Calculated properties

Stillinger-Weber (force field) predicts that CdZn4S5 (P3m1) has a volume per atom of 20.7 A^3/atom.
r²SCAN gives zinc-blende SiSn an a of 6.014 Å, a calculated density of 4.483 g/cc and a nearest-neighbor distance averaged over all atoms of 2.604 Å.
GFN1-xTB (tight binding) gives ZrTi$_3$O$_8$ (C222) ([100]–[010] shear strain: +1.2%) (remark: doubtful: the cells may differ in a second way, such as a distortion that only some of them made, so their differences needn't come from the stated change) a m$_e$* of 1.53 mₑ.
GGA-PBEsol predicts that Mg$_3$CdO$_4$ (Pm$\bar{3}$m) (-1% equibiaxial strain in (001)) has a static dielectric constant of 18.0.
PBE+U gives Gd$_2$Pd$_2$In (P4/mbm) a calculated gap between occupied and unoccupied bands at the sampled k-points (may overestimate the band gap, reported as 0 below 0.1 eV) of 0.00 eV.
PBE0@PBE gives SnAl2GeO6 (R3) (+2.4% biaxial strain in the (0001) plane) a calculated E$_g$ (direct) of 3.421 eV.
PET-MAD-S 1.6 (machine-learned potential) gives HfWO5 (Pmn21) (+1% biaxial strain in the (010) plane) a volume per atom of 14.4 A^3/atom.
GGA-PBEsol gives PdSe$_2$ (Pa$\bar{3}$) (-2% uniaxial strain parallel to [111]) an electronic density of states near the Fermi level (within about 0.4 eV) of 0.556 states/eV per atom, a strain energy of 1.796 meV/atom and a uniaxial stress σ (positive in tension) of -1.493 GPa.
LAK gives CsRbTl$_2$Cl$_6$ (F$\bar{4}$3m) (remark: doubtful: it includes the strain energy of another functional's geometry) a formation enthalpy of -1.58 eV per atom.
r²SCAN gives Sc$_3$Al$_2$InN$_6$ (Pmm2) a formation enthalpy of -1.47 eV per atom.
GGA-PBEsol gives ScNbO4 (P-4m2) a hole effective mass (harmonic mean over directions) of 1.252 mₑ.
GGA-PBEsol predicts that CrPbO$_4$ (Cmmm) has an electronic density of states near the Fermi level (within about 0.2 eV) of 0.421 states/eV per atom, a degree of spin polarisation around E$_F$ of 96.53 % and a largest local spin magnetic moment μ$_{spin}$ of 1.990 μB.
HSE06@PBE predicts that a 2D slab of HfZrP$_2$F$_2$ (remark: doubtful) has a valence band maximum below the vacuum level of 6.18 eV.
DFT-LDA gives Mn$_2$Sb$_2$Te$_5$ (P$\bar{3}$m1) (FM state) an electronic density of states near the Fermi level (within about 0.2 eV) of 0.322 states/eV per atom, a degree of spin polarisation around E$_F$ of 14.04 % and a largest local spin magnetic moment μ$_{spin}$ of 4.138 μB.
SevenNet-l3i5 (machine-learned potential) gives InSi$_2$VO$_8$ (I$\bar{4}$m2) a lowest zone-centre optic mode frequency (negative when imaginary) of 135.1 cm⁻¹.
PBE+rVV10L predicts that AlTaO4 (P-6m2) has a calculated bandgap of 0.00 eV.
DFT-LDA gives ZnSiN$_2$ (R3m) a m$_e$* of 0.25 mₑ.
GGA-PBE gives W$_2$GeSi$_3$ (C2/m) (+1% uniaxial strain parallel to [100]) an electronic density of states near the Fermi level (within about 0.4 eV) of 0.165 states/eV per atom.
PBE+D3(BJ) predicts that MoSTe (P3m1) (+1% biaxial strain parallel to (0001), zero out-of-plane strain) has a nearest-neighbor distance averaged over all atoms of 2.546 Å, a shortest S–neighbor distance in the first coordination shell of 2.422 Å and a longest S bond length in the first coordination shell of 2.447 Å.
PBE+U gives H$_4$CoO$_2$BrCl (Cm) (remark: doubtful) a hole effective mass (harmonic mean over directions) of 1.255 mₑ.
r²SCAN predicts that TiNb$_3$CN$_3$ (P4/mmm) (+1% equibiaxial strain in (001)) (remark: doubtful: the k-mesh, or the interpolation on it, may be too coarse) has an electronic density of states near the Fermi level (within about 0.2 eV) of 0.492 states/eV per atom.
AM05 predicts that MnBi (P6$_3$/mmc) (-2.25% biaxial strain parallel to (11$\bar{2}$0), zero out-of-plane strain) has a calculated bandgap of 0.00 eV. Measurements on unstrained MnBi (low-temperature phase, NiAs type, P63/mmc) find a band gap of 0 eV (metallic, no gap).
PBE+U predicts that HfSi$_2$GeO$_8$ (Pm) has a hole effective mass (harmonic mean over directions) of 5.334 mₑ.
GGA-PBEsol gives MgHg$_2$Te$_3$ (I$\bar{4}$m2) (-1.6% uniaxial strain parallel to [110]) a volume per atom of 34.1 A^3/atom.
PET-OMAD-S+D3(BJ) (machine-learned potential) predicts that WCrO$_6$ (Pm) has a lowest zone-centre optic mode frequency (negative when imaginary) of 36.13 cm⁻¹.
PBE+U predicts that MnP$_2$O$_7$ (P6$_3$/m) (magnetic moments reversed on every other (0001) plane) has a total magnetic moment per atom of 0.00 μB per atom.
DFT-LDA predicts that MgInP$_2$C$_2$ (Pmm2) has a formation enthalpy of 0.36 eV per atom.
GGA-PBE gives Ta (Im$\bar{3}$m) a bulk modulus of 195 GPa. Measurements on it find a bulk modulus of 196.3 GPa.
PET-MAD-S 1.6+D3(BJ) (machine-learned potential) predicts that β-GaSe (P63/mmc) (+1.6% biaxial strain in the (0001) plane) has a volume per atom of 25.0 A^3/atom. Measurements on unstrained GaSe (P63/mmc) find a volume of 24.24 Å³/atom (diffraction).
r²SCAN gives Li$_2$FeCoO$_4$ (I$\bar{4}$m2) (remark: doubtful: it includes the strain energy of another functional's geometry) a formation enthalpy of -1.70 eV per atom.
r²SCAN gives BaSrZr$_2$O$_6$ (I$\bar{4}$2m) a m$_e$* of 0.71 mₑ.
GGA-PBE gives ScIn$_2$GaN$_4$ (P3m1) (P = 2.5 GPa) (remark: doubtful) an average high-frequency dielectric constant of 7.465 and a direction-averaged n(0) of 2.732.